Task: estimate the PBE result for the orthorhombic TiSiO₄(010) surface in Cmmm (film 9.5 angstroms in thickness).
Answer: conduction band minimum below the vacuum level 6.74 eV

Task: estimate the PBEsol result for the baddeleyite-type TiO₂(001) surface in P2₁/c (film 9.9 angstroms in thickness).
Answer: avg. NN distance rNN 1.838 Å, slab thickness between the outermost nuclei 9.383 Å and minimum atomic pair distance r_min 1.784 Å

Q: What does LDA (VWN) give for the point defect Pb_Sr in matlockite-type SrFCl (sublattice concentration 1/8)?
A: The theoretical maximum gap around the Fermi energy is 5.086 eV and the theoretical energy gap between occupied and unoccupied states is 5.086 eV.

Task: estimate the PBE+D3(BJ) result for a two-dimensional (2D) nanosheet of trigonal titanium sulfide (TiS₂) in P3̄m1 (thickness of 2 layers).
Answer: avg. NN distance rNN 2.413 Å, distance between the outermost atomic planes 8.455 Å and average interlayer distance d 5.583 Å

As measured, TaS2 (P63/mmc) has a work function of 5.6 eV.
Q: What does PBE+rVV10L give for a two-dimensional (2D) nanosheet of 3R-TaS₂ in R3m (thickness of 2 layers)?
A: The work function is 5.97 eV.

Q: What does PBE+D3(BJ) give for the point defect Hg_Cd (site 2 of 2) in hexagonal magnesium cadmium sulfide (MgCd₂S₃) in P6₃mc (sublattice concentration 1/12) (remark: doubtful: it includes the strain energy of another functional's geometry)?
A: The substitution energy is 1.00 eV.

Task: estimate the r2SCAN result for the (001) face of orthorhombic thorium germanide (ThGe₂) in Cmcm (film 7.9 angstroms in thickness).
Answer: surface formation energy 0.98 J/m²

Task: estimate the LDA result for the rhombohedral PbCdSeTe(112̄0) surface in R3m (film 4.4 angstroms in thickness).
Answer: ionization potential (IP) 5.36 eV

Task: estimate the PET-OMat-S (machine-learned potential) result for monoclinic zirconium palladium nickel silicide (ZrPdNi₂Si₄) in Pm.
Answer: V/N 14.4 Å^3/atom

Task: estimate the PBE result for hexagonal tantalum niobium carbide (TaNbC₂) in P6̄m2.
Answer: lattice parameter a 3.709 Å and unit-cell edge length c 4.431 Å

Q: What does PW91 give for Sb2STe2 in R3m?
A: The theoretical maximum gap around the Fermi energy is 0.449 eV and the theoretical energy gap between occupied and unoccupied states is 0.449 eV.

Task: estimate the r2SCAN result for monoclinic Cd₄Zn₂SeSTe₄ in C2.
Answer: V/N 30.1 Å^3/atom

Q: What does LDA give for a two-dimensional (2D) nanosheet of monoclinic SnSiS₂Te₂ in Pm (thickness 1 layer)?
A: The D(E) averaged from about 0.2 eV below to about 0.2 eV above EF is 0.359 states/eV per atom.

Task: estimate the PBEsol result for orthorhombic titanium tungsten silicide (TiWSi₄) in F222.
Answer: E_form -0.54 eV atom⁻¹

Q: What does PBE give for the point defect Sc_Cr in a sheet of GeCrTe₃ (sublattice concentration 1/6)?
A: The conduction band minimum below the vacuum level is 4.61 eV.

Q: What does PBEsol give for the (11-20) surface of InGaAl2P4 in R3m (3.9 Å film)?
A: The surface formation energy is 0.70 J/m².